Calculated properties

rMS-RPBEl run on tetragonal Ti2Fe3Al intermetallic [P4/mmm], +3% uniaxial strain along [001] finished: cell volume per atom = 13 Å^3/atom
PET-OMAD-S (machine-learned potential) run on orthorhombic potassium palladium sulfide K2PdS2 [Immm] finished: cell volume per atom = 24 Å^3/atom
r2SCAN run on tetragonal MnPt3Ni12 intermetallic [P4/mmm] finished: cell volume per atom = 12 Å^3/atom
PBEsol run on Al2Ti2O7 [C2/c], at 3 GPa finished: cell volume per atom = 11 Å^3/atom
PBEsol run on CrPt6Cu [Fm-3m], at 6 GPa finished: cell volume per atom = 14 Å^3/atom
HSE06 run on orthorhombic Au2Ag6Bi intermetallic [Immm] finished: cell volume per atom = 19 Å^3/atom
PBEsol run on rhombohedral ordered Cd0.25Hg0.75S [R3m] finished: cell volume per atom = 25 Å^3/atom
PBEsol run on tetragonal sodium lithium tin chloride NaLiSn4Cl10 [I422] finished: cell volume per atom = 25 Å^3/atom
MACE-MPA-0 (machine-learned potential) run on trigonal rubidium copper manganese chloride Rb2CuMnCl6 [P-3m1] finished: cell volume per atom = 27 Å^3/atom
r2SCAN run on monoclinic In3PAsSb [Pm], -2.4% uniaxial strain along [100] finished: cell volume per atom = 29 Å^3/atom
HSE12s run on rhombohedral magnesium lead manganese telluride MgPbMn2Te4 [R3m] (remark: not the ground state) finished: cell volume per atom = 37 Å^3/atom
r2SCAN run on orthorhombic InAl7N2P6 [Pmm2], +2.4% uniaxial strain along [010] finished: cell volume per atom = 18 Å^3/atom
rVV10 run on triclinic C10H6Te2 [P-1] (remark: doubtful: the cell isn't fully relaxed) finished: cell volume per atom = 13 Å^3/atom [experiment: volume = 13.11 Å³/atom (298 K, diffraction)]
r2SCAN run on monoclinic Ru3Pt2Ag intermetallic [Cm], +0.5% biaxial strain in the (001) plane finished: cell volume per atom = 15 Å^3/atom
PET-OMat-S (machine-learned potential) run on orthorhombic Ti2PtSiGe [Immm] finished: cell volume per atom = 15 Å^3/atom
LAK run on Ag3Sn [Fm-3m] finished: cell volume per atom = 21 Å^3/atom [experiment: Ag3Sn (Pmmn): volume = 18.49 Å³/atom (diffraction)]